First-principles data

Task: estimate the WC result for RuNi3Si2 (ruthenium nickel silicide) (P-3m1).
Answer: theoretical band gap Eg 0.00 eV

Task: estimate the PET-OMAD-S+D3(BJ) (machine-learned potential) result for wurtzite GaSb (P63mc) (+0.5% biaxial strain in the (0001) plane) (remark: without LO-TO splitting).
Answer: highest phonon wavenumber at q = 0 (without LO–TO splitting) 222 cm-1
As measured, GaSb (F-43m) has a highest zone-centre phonon of 226 cm⁻¹ (by Raman scattering, on a bulk sample).

Task: estimate the GLLB-SC result for WMoO6 (Pm) (+2.4% uniaxial strain along [010], other dimensions held).
Answer: theoretical band gap Eg 2.77 eV

Task: estimate the DFT-PBE result for MnNi3 (P4/mmm) (-0.8% uniaxial strain along [001]) (remark: doubtful).
Answer: average DOS within approximately ±0.4 eV of the Fermi level 1.380 states/eV per atom

Task: estimate the GFN1-xTB (tight binding) result for TiO2 (titanium oxide) (P3221).
Answer: relative total energy (P6422 phase taken as zero) 0.02 meV per atom

Q: What does MACE-MPA-0 (machine-learned potential) give for AgFeAsCl (R3m) (remark: not the ground state; doubtful: it relaxed to a cell whose proportions differ from the given one's by over 8%)?
A: The minimum optical phonon frequency ω_min at the Γ point (imaginary modes negative) is 22.21 cm-1.

Q: What does DFT-PBEsol give for TaNb3As2P2 (Cm) (+2.25% biaxial strain in the (010) plane, other dimensions held)?
A: The theoretical band gap Eg is 0.00 eV.

Task: estimate the vdW-DF-cx result for tetragonal LaOBiS2 (+1.5% uniaxial strain along [110]).
Answer: minimum optical phonon frequency ω_min at the Γ point (imaginary modes negative) 22.96 cm-1

Q: What does non-SCC DFTB (tight binding) give for SiO2 (P6322) (+1.5% biaxial strain in the (11-20) plane)?
A: The energy relative to the unstrained structure is 3.919 meV per atom and the average in-plane stress (tensile positive) is 2.812 GPa.

Q: What does PBE+U give for Tl2MnNb6O18 (thallium manganese niobium oxide) (P-3m1)?
A: The unit-cell parameter a is 7.683 Å and the unit-cell parameter c is 8.178 Å.

Task: estimate the DFT-PBEsol result for HfNb2CN2 (P3m1).
Answer: V/N 11.0 Å³/atom

Q: What does PET-MAD-S 1.6 (machine-learned potential) give for ZnSiN2 (R3m)?
A: The V/N is 10.4 Å³/atom.

Task: estimate the optB88-vdW result for L12 Pd3Fe (Pm-3m).
Answer: V/N 14.7 Å³/atom

Task: estimate the DFT (LDA) result for SnTiO3 (Imma).
Answer: theoretical direct gap Eg,dir 0.623 eV

Task: estimate the RPBE result for ZrSi5C6 (P3m1) (remark: doubtful: it includes the strain energy of another functional's geometry).
Answer: formation energy from the elements -0.12 eV/atom

Q: What does r2SCAN+D3(BJ) give for Mo4SSeTe6 (Pm) (+0.5% uniaxial strain along [010])?
A: The effective mass of electrons is 0.79 mₑ.

Q: What does vdW-DF-cx give for GaBNAs (P-6m2)?
A: The V/N is 16.5 Å³/atom.

Task: estimate the DFT-PBEsol result for a sheet of In6Se5S (+1.2% biaxial strain in its plane).
Answer: energy relative to the unstrained structure 2.132 meV per atom and mean in-plane stress (σxx + σyy)/2 (negative in compression) 0.829 N/m

Task: estimate the DFT-r2SCAN result for CdZn3SSe3 (R3m) (+2% uniaxial strain along [1-100]).
Answer: V/N 23.5 Å³/atom

Task: estimate the rev-vdW-DF2 result for InB3N4 (Pmm2) (at 1.5 GPa).
Answer: unit-cell parameter a 2.666 Å, b 6.031 Å, unit-cell parameter c 9.943 Å, crystal density 4.223 g cm⁻³, ⟨dNN⟩ 1.507 Å and mean bond length between the In site and its 3 nearest neighbours 2.019 Å

Q: What does DFT-r2SCAN give for Ta2O5 (tantalum oxide) (Pmm2) (-3% biaxial strain in the (001) plane, other dimensions held)?
A: The direction-averaged hole mass mh (harmonic mean) is 1.884 mₑ, the energy relative to the unstrained structure is 36.70 meV per atom and the average in-plane stress (tensile positive) is -16.05 GPa.

Q: What does DFT-PBEsol give for Ge5Si3 (R3m) (+2.25% uniaxial strain along [0001])?
A: The V/N is 21.9 Å³/atom.

Q: What does DFT-PBEsol give for YSc3AlInN6 (Pmm2) (+0.8% uniaxial strain along [100])?
A: The unit-cell parameter a is 3.219 Å, the b is 4.565 Å, the unit-cell parameter c is 9.517 Å, the crystal density is 5.338 g cm⁻³, the ⟨dNN⟩ is 2.229 Å and the shortest N nearest-neighbour distance is 2.152 Å.

Q: What does PET-MAD-S 1.6 (machine-learned potential) give for TaVS5 (tantalum vanadium sulfide) (I4mm) (remark: without LO-TO splitting)?
A: The highest phonon wavenumber at q = 0 (without LO–TO splitting) is 467 cm-1.